Simulation summary

At the DFT-LDA level, Ca₂TiMnO₆ (No. 123) (remark: not the ground state) shows a volume of 10.5 Å³/atom. According to DFT (PBEsol), GaScO₃ (No. 148) has a volume of 10.6 Å³/atom. According to DFT (r2SCAN), CsCl-type IrAl (pressure: 2.5 GPa) has a lattice constant a of 2.984 Å, a density of 13.69 g/cm³, a mean distance to the nearest neighbour of 2.585 Å, a shortest distance from Al to its first shell of neighbours of 2.585 Å, a longest distance from Al to its first shell of neighbours of 2.585 Å and a change in volume of -0.956 %. Experimentally, IrAl (CsCl type, Pm-3m) at ambient pressure has a = 2.983 Å. Experimentally, IrAl (Pm-3m) at ambient pressure has a density of 13.709 g/cm³ (X-ray). According to DFT (PBEsol), Sc₂GeSiO₇ (No. 8) (-1.6% (001) biaxial strain) has an energy relative to the unstrained cell of 3.519 meV/atom and a mean in-plane stress, positive in tension of -3.010 GPa. At the optB86b-vdW level, In (Im-3m) shows a density of states within about 0.2 eV of the Fermi level of 0.489 states/eV per atom, an elastic constant C11 of 37.54 GPa, an elastic constant C12 of 38.61 GPa and an elastic constant C44 of 10.44 GPa. According to PBE+U, CsRbMnO2 (P212121) has a lattice constant a of 5.659 Å, a lattice constant b of 7.506 Å and a lattice constant c of 13.46 Å. According to PET-OMAD-S (machine-learned potential), YSc₂AlN₄ (No. 160) has a volume of 11.2 Å³/atom. At the PET-OMat-S (machine-learned potential) level, CsCl-type SiRu (lattice parameters set to AlRu values) shows a bulk modulus of 184 GPa. According to DFT (PBEsol), ScInAl2O6 (R3) has a formation energy of -2.82 eV/atom. According to MEAM (force field), face-centered cubic Pt (-0.8% (001) biaxial strain) has an energy relative to the unstrained cell of 1.597 meV/atom and a mean in-plane stress, positive in tension of -2.175 GPa. According to GFN1-xTB (tight binding), In₇P₆As (No. 160) (+1.6% (0001) biaxial strain) has an energy relative to the unstrained cell of 4.808 meV/atom and a mean in-plane stress, positive in tension of 1.778 GPa. At the DFT-LDA level, TlI (No. 225) shows a volume of 38.1 Å³/atom. As measured, TlI (Pm-3m) has a volume of 36.99 Å³/atom (diffraction).